Calculated properties

1. monoclinic RhRu₂ (C2/c), (001) face, 10.6 Å thick: DFT-PBE theoretical band gap 0.0 eV
2. pyrite-type CuS₂: DFT (LDA) volume 15 Å³ per atom; vs experimental value: volume 16.17 Å³/atom (diffraction)
3. hexagonal NbO₂ (P6₃/mmc): DFT-r2SCAN (remark: doubtful: it includes the strain energy of another functional's geometry) formation energy -2.4 eV per atom; vs experimental value: NbO2 (I41/a): formation enthalpy -796 kJ/mol, or -2.75 eV/atom (298 K, thermochemical tables)
4. hexagonal close-packed Pt: DFT-r2SCAN (remark: doubtful) density of states within about 0.4 eV of the Fermi level 1.484 states/eV per atom
5. MgZnO2 (Cm), (010) surface, 5.0 Å film: HSE06@PBE theoretical smallest direct gap 3.816 eV; vs experimental value: MgZnO2 (alloy, P63mc): band gap 4.5 eV (film)
6. triclinic CaGe₂O₅: rigid-ion Morse (force field) (remark: doubtful) volume 12 Å³ per atom; vs experimental value: volume 11.35 Å³/atom (diffraction)
7. BN, Se_{N} center in a sheet, 1 out of 16: DFT-PBE (remark: doubtful) electron affinity 2.3 eV
8. As₂Se₃, v_{As}[0] center (3-fold site) in a sheet, 30 atoms per supercell: HSEsol theoretical widest gap near the Fermi level 0.926 eV, theoretical gap between filled and empty levels 0.000 eV, net spin moment of the cell 1 μB, largest spin moment on one atom 0.128 μB
9. monoclinic AsGa₅Sb₄ (Cm): PET-OMat-S (machine-learned potential) formation energy -0.2 eV per atom
10. orthorhombic Ge₂O₅Zn (Cmcm): DFT-r2SCAN formation energy -1.7 eV per atom
11. InGaS3 (R32): PET-MAD-S 1.6 (machine-learned potential) elastic constant C44 18.54 GPa, Poisson's ratio (Hill average) 0.364, longitudinal speed of sound in a polycrystal 5.160 km/s, transverse speed of sound in a polycrystal 2.388 km/s, elastic Debye temperature 294.2 K
12. rhombohedral Al₂LaO₆Y (R32): DFT-PBEsol electron effective mass 1.22 electron masses
13. monoclinic Ir₆Ru (C2/m), v_{Ir}[0] center (next to 9 Ir and 3 Ru), ruthenium-rich, 28 atoms/cell: SevenNet-l3i5 (machine-learned potential) formation energy 1.3 eV
14. tetragonal CGe₃ (P4̄m2): DFT-PBEsol (remark: doubtful) density of states within about 0.2 eV of the Fermi level 0.073 states/eV per atom
15. trigonal AlGaN₃Sc (P3m1), (112̄0) face, 9.2 Å thick: DFT-PBE ionization energy 4.4 eV
16. Nb2CN (P3m1), neutral H interstitial, 36-atom cell: r2SCAN+rVV10 density of states within about 0.4 eV of the Fermi level 0.521 states/eV per atom